In the lab, AsF5 (P63/mmc) shows a volume of 15.42 Å³/atom (diffraction).
Q: What does r2SCAN+rVV10 give for AsF5 (I4/m)?
A: The V/N is 12.2 Å³ per atom.

Task: estimate the r2SCAN+D4 result for MoSI (F-43m).
Answer: ΔH_f -0.74 eV per atom

Task: estimate the r2SCAN meta-GGA result for CaMgSn (F-43m).
Answer: net magnetic moment μ 0.00 μB/atom

Task: estimate the r2SCAN meta-GGA result for PdPb7Bi2 (I4/m).
Answer: V/N 30.6 Å³ per atom

Q: What does r2SCAN+rVV10 give for hauerite (MnS2) (Pa-3)?
A: The conduction band edge spin splitting is 0.00 eV.

As measured, PbCO3 (Pnma) has a volume of 13.50 Å³/atom (diffraction).
Q: What does r2SCAN meta-GGA give for cerussite (PbCO3) (Pnma)?
A: The V/N is 13.5 Å³ per atom.

Task: estimate the GGA-PBE result for Li2BO (P-3m1).
Answer: modulus of rigidity 92 GPa and elastic modulus (E) 218 GPa

Q: What does r2SCAN meta-GGA give for AgUOsO6 (P21)?
A: The V/N is 13.8 Å³ per atom.

Task: estimate the r2SCAN meta-GGA result for KPd2As2 (I4/mmm).
Answer: ρ_calc 5.93 g/cc, atomisation energy per atom 3.44 eV per atom and N(E_F) 0.49 per eV per atom

Q: What does r2SCAN+U give for LaCrSbO6 (C2/c)?
A: The ΔH_f is -2.47 eV per atom.

Q: What does GGA-PBE give for YScSb (P4/nmm)?
A: The ρ_calc is 5.49 g/cc, the signed distance to the hull of all other phases (positive above) is -54 meV/atom, the atomisation energy per atom is 4.55 eV per atom and the N(E_F) is 0.79 per eV per atom.

Task: estimate the r2SCAN+rVV10 result for Na3AuO (Pm-3m).
Answer: ρ_calc 5.10 g/cc, signed distance to the hull of all other phases (positive above) 52 meV/atom and atomisation energy per atom 2.91 eV per atom